Calculated properties

[PBEsol] NaAsSe₂ (space group Cm, No. 8): atomic volume = 24 A^3/atom; vs expt.: NaAsSe2 (Pc): volume = 25.47 Å³/atom (100 K, diffraction)
[PET-OMAD-S (machine-learned potential)] Li₃PSe₄ (lithium tetraselenophosphate) (space group I4̄2m, No. 121): atomic volume = 22 A^3/atom
[GFN1-xTB (tight binding)] wurtzite AlP (space group P63mc): atomic volume = 22 A^3/atom
[SevenNet-0 (machine-learned potential)] ordered BTa₀.₅Nb₀.₅O₄ (space group Pmma, No. 51), (2,2) superlattice: atomic volume = 9 A^3/atom